Simulation summary

Cd2P3SbSi2 (space group C2, #5) by LDA -> mean atomic volume 22 Å³ per atom
NSc (space group P-6m2, #187) by vdW-DF2 (remark: without LO-TO splitting) -> top zone-centre optical mode 302 cm-1 [measured: NSc (Fm-3m): highest zone-centre phonon = 340.7 cm⁻¹ (film, spectroscopic ellipsometry)]
YScIn2N4 (space group P4mm) by LC-ωPBE -> theoretical minimum vertical band gap 6.559 eV
EuPdZnAl2 (space group Fmm2) by HSE06 -> electronic DOS in a window of about ±0.4 eV centered on the Fermi energy 0.472 states/eV per atom, spin polarisation near the Fermi level 2.67 %, maximum local spin moment 6.966 μ_B
SSnY2 (space group R-3m, #166) by HSEsol -> wavenumber of the lowest-lying optical phonon at the Brillouin zone centre (negative if imaginary) 101.5 cm-1
AlAu6Zr (space group P4/mmm, #123) by rMS-RPBEl -> heat of formation -0.3 eV atom⁻¹
W2V2SSe7 (space group P3m1) by r2SCAN+rVV10 -> mean atomic volume 20 Å³ per atom
AlAs2In3Sb2 (space group P3m1, #156), P = 6 GPa by HISS+SOC -> theoretical band gap 0.4 eV
Cl2CsIn (space group R-3m, #166) by mBEEF (remark: doubtful) -> directionally averaged hole effective mass (harmonic mean) 2.258 m₀
Pd3Pt6ScY2 (space group C2/m, #12) by PET-OMat-S (machine-learned potential) -> mean atomic volume 17 Å³ per atom
CsAgPo (space group P4/nmm), +2% biaxial strain in the (001) plane by CAM-B3LYP+SOC -> theoretical band gap 2.4 eV
CaPb2S3 (space group P-3m1, #164) by LDA -> bulk modulus 66 GPa
Al2AsIn3Sb4 (space group R3m, #160), P = 4.5 GPa by r2SCAN -> theoretical band gap 0.2 eV
SrMg2Si2O7 (space group Imm2) by PBEsol (remark: doubtful) -> directionally averaged hole effective mass (harmonic mean) 3.332 m₀
As2Ga4InSb3 (space group Imm2, #44), (001) biaxial strain, ε = +1% by HISS -> mean atomic volume 27 Å³ per atom
Cd2SnPbAs4 (space group I-42m) by HSE06 -> theoretical band gap 0.0 eV
MgOY3 (space group Pm-3m, #221) by HSE06 (remark: doubtful: it includes the strain energy of another functional's geometry) -> heat of formation -1.3 eV atom⁻¹
Au5Ni (space group P4/mmm), on the lattice of Pt5Ni by HSE06 -> theoretical band gap 0.0 eV
Hg2S4SeZn3 (space group R3m, #160) by PBEsol -> effective mass of electrons 0.06 m₀
La2PTe (space group R-3m, #166) by SevenNet-l3i5 (machine-learned potential) -> bulk modulus 60 GPa
O5PbTi2 (space group Pmmn, #59) by r2SCAN -> heat of formation -2.8 eV atom⁻¹
AsCs2Mg4Na2P3 (space group I4mm, #107) by LDA -> mean atomic volume 26 Å³ per atom
FLiO3S (space group C2/m, #12), (001) biaxial strain, ε_∥ = +1.5%, ε_⊥ = 0 by DD-RSH-CAM -> theoretical minimum vertical band gap 12.02 eV
InNiSn (space group P4/nmm, #129) by WC -> electronic DOS in a window of about ±0.2 eV centered on the Fermi energy 0.395 states/eV per atom